Compound; Symmetry; Case; Method; Remark; Result; measured
Mg2Si; Fm-3m; -; r2SCAN; -; cell volume per atom 21.1 Å3/atom; volume = 21.22 Å³/atom (diffraction)
tetragonal KNbO3; -; -; r2SCAN; doubtful; average electron effective mass 0.44 m0; -
PHF2; No. 19; biaxial ε∥ = -1%, (001) plane; r²SCAN+D3(BJ); -; "unit-cell parameter a 4.224 Å; b 6.036 Å; cell parameter along the c axis 7.524 Å; ρ_calc 2.423 g/cc; mean nearest-neighbor separation 1.507 Å; shortest bond length from F to its first coordination sphere 1.599 Å"; -
Mg8S7Se; No. 156; -; PBE; -; "ρ_calc 2.197 g/cc; mean nearest-neighbor separation 2.471 Å; unit-cell parameter a 4.056 Å; cell parameter along the c axis 26.40 Å; average nearest-neighbor distance at the 4-coordinate Mg site 2.482 Å"; -
Ga4P3Sb; No. 38; uniaxially strained by +0.5% along [100]; PBEsol; -; "strain energy per atom 0.180 meV per atom; axial stress under uniaxial loading (tensile positive) 0.566 GPa"; -
LiBr; -; free-standing 2D crystal, isotropic in-plane strain of +1.6%; PBEsol; -; "strain energy per atom 1.833 meV per atom; mean in-plane 2D stress (positive = tensile) 0.466 N/m"; -
Ti; No. 225; -; PET-OMat-S (machine-learned potential); -; "longitudinal sound velocity vl (polycrystalline) 5.335 km/s; transverse sound velocity vt of the polycrystalline aggregate 2.727 km/s; Debye temperature (elastic) 352.2 K"; "Ti (P63/mmc): longitudinal speed of sound = 5.99 km/s (298 K), transverse speed of sound = 3.12 km/s; Ti (hcp, P63/mmc): Debye temperature = 420 K (determined near 4 K)"
NiFe; No. 129; biaxial ε∥ = -1%, (110) plane; PET-OMat-S (machine-learned potential); -; cell volume per atom 11.1 Å3/atom; unstrained NiFe (P4/mmm): volume = 11.49 Å³/atom (diffraction)
Bi2Te3; -; free-standing 2D crystal, +3% uniaxial strain along the shortest lattice vector, other dimensions fixed; PBEsol; -; electron affinity 4.70 eV; -
ZrPtS4; -; free-standing 2D crystal, -1% in-plane uniaxial strain perpendicular to the shortest lattice vector; GFN1-xTB (tight binding); -; "strain energy per atom 0.434 meV per atom; uniaxial membrane stress (negative in compression) -0.347 N/m"; -
SnSi4C5; No. 160; -; PBE; doubtful: it includes the strain energy of another functional's geometry; E_form 0.08 eV per atom; -
V4CN3; No. 221; -; r2SCAN; -; "ρ_calc 6.138 g/cc; mean nearest-neighbor separation 2.058 Å; unit-cell parameter a 4.116 Å; average nearest-neighbor distance at the 6-coordinate V site 2.058 Å"; -
YInF6; No. 123; -; LDA; -; E_form -3.47 eV per atom; -
Ga3AlO6; No. 8; -2.4% biaxial (100) strain at constant perpendicular cell length; PBE; -; "strain energy per atom 16.24 meV per atom; mean in-plane stress σ∥ (positive = tensile) -10.25 GPa"; -
W2MoSi6; C222; +2% biaxial strain in the (001) plane; PET-OMat-S (machine-learned potential); -; "strain energy per atom 10.55 meV per atom; mean in-plane stress σ∥ (positive = tensile) 5.928 GPa"; -
GaBPSb; P3m1; -; PBEsol+D3(BJ); doubtful; average electron effective mass 0.37 m0; -
MgLu2S4; Fd-3m; -; PBEsol; -; "unit-cell parameter a 10.87 Å; ρ_calc 5.193 g/cc; mean nearest-neighbor separation 2.519 Å"; a = 10.949 Å (diffraction)
Ge4SSeTe2; No. 6; biaxial ε∥ = -1.6%, (001) plane; r²SCAN+rVV10; -; "unit-cell parameter a 4.565 Å; b 3.865 Å; cell parameter along the c axis 11.24 Å; ρ_calc 5.500 g/cc; mean nearest-neighbor separation 2.585 Å; shortest bond length from Te to its first coordination sphere 2.709 Å"; -
Na2Ga2S3Se; Pm; -; PET-MAD-S 1.6 (machine-learned potential); doubtful: it relaxed to a cell whose proportions differ from the given one's by over 8%; minimum optical phonon frequency ω_min at the Γ point (imaginary modes negative) -58.71 cm-1; -
InBP2; No. 146; -; PBE+D3(BJ); -; average DOS within approximately ±0.4 eV of the Fermi level 0.160 states/eV per atom; -
KLaRu2O6; No. 123; [001] axis strained by +2.4%, remaining dimensions unchanged; PBE; -; "mean nearest-neighbor separation 2.138 Å; shortest bond length from O to its first coordination sphere 1.919 Å; longest O–neighbour distance in the first coordination sphere 2.040 Å"; -
CdSnO3; No. 155; biaxial ε∥ = +0.8%, (11-20) plane; PBE; -; average electron effective mass 0.15 m0; -
PdAg3; No. 58; -; PBE; -; average DOS within approximately ±0.2 eV of the Fermi level 0.352 states/eV per atom; -
SrTi2GeO6; No. 123; -; PBEsol; doubtful; harmonic mean of the directional hole effective masses 1.272 m0; -
Au5HBr4; No. 139; -; rVV10; -; minimum optical phonon frequency ω_min at the Γ point (imaginary modes negative) -537.9 cm-1; -
Ga5Al2P2As5; R3m; -; LDA; -; calculated electronic band gap 0.85 eV; -
Nb2S5; No. 55; -; LDA; doubtful: it includes the strain energy of another functional's geometry; E_form -0.71 eV per atom; -
Ag6GaSb; No. 25; uniaxially strained by -2.25% along [100]; PBEsol; -; cell volume per atom 17.5 Å3/atom; -
NbSnSe4; -; sheet, on the lattice of NbSnS4; PBEsol; -; "mean nearest-neighbor separation 2.591 Å; distance between the outermost atomic planes 3.265 Å; average nearest-neighbor distance at the 3-coordinate Se site 2.634 Å"; -
RhPb; P63/mmc; -; PBE; -; "Fermi-level density of states 0.383 states/eV per atom; average vF 7.235 10⁵ m/s"; -
InBNP; No. 156; -; PBE; -; cell volume per atom 14.1 Å3/atom; -
MgLa2BiO6; No. 148; -; PBE; -; cell volume per atom 15.0 Å3/atom; -